Compound & Symmetry & Functional & Remark & Result & observed \\
\hline
antifluorite K2S & - & HSE06 hybrid DFT & - & average volume per atom 34.0 A^3/atom & volume 33.65 Å³/atom (diffraction) \\
bixbyite Y2O3 & - & LAK & - & average volume per atom 15.3 A^3/atom & volume 14.87 Å³/atom (diffraction) \\
sulvanite (Cu3VS4) & - & revPBE & without LO-TO splitting & highest Γ-point phonon frequency 431 cm⁻¹ & - \\
cubic SrTiO3 & Pm-3m & DFT (PBEsol) & - & computed E_gap 1.84 eV & band gap 3.2 eV (cubic perovskite) \\
Cs2HfF6 & P-3m1 & r2SCAN+D4 & the highest polar mode's & zone-center TO phonon frequency 471 cm⁻¹ & - \\
DyCuGe & P63mc & BEEF-vdW & - & a 4.288 Å; c lattice constant 7.235 Å & a = 4.231, c = 7.179 Å (polycrystal, 300 K, powder XRD) \\
ε-FeSi & P213 & DFT (PBEsol) & - & spin magnetic moment of Fe 0.00 μ_B & - \\
tetragonal Fe2B & I4/mcm & DFT (PBE) & - & average volume per atom 9.0 A^3/atom & volume 9.24 Å³/atom (diffraction) \\
almandine (Fe3Al2Si3O12) & - & revPBE & - & computed minimum vertical gap between the valence and conduction bands 0.21 eV & - \\
trigonal Se & P3221 & revPBE+D3 & of the electrons alone, at long wavelengths & index of refraction (n) 5.21; birefringence δ 1.16 & refractive index 3 (at 589 nm, in the basal plane, 298 K), size of the birefringence 1.04 (trigonal) \\
Hg2SO4 & P2/c & revTPSS & - & a 6.304 Å; unit-cell edge length b 4.563 Å; c lattice constant 8.497 Å; unit cell parameter beta 92.32 degrees & a = 6.277, b = 4.429, c = 8.36 Å (single crystal, 295 K, single-crystal X-ray diffraction, on the paper's own axes) \\
lacunar spinel AlV4S8 & F-43m & DFT (PBEsol) & - & total magnetic moment per atom 0.00 μB per atom & - \\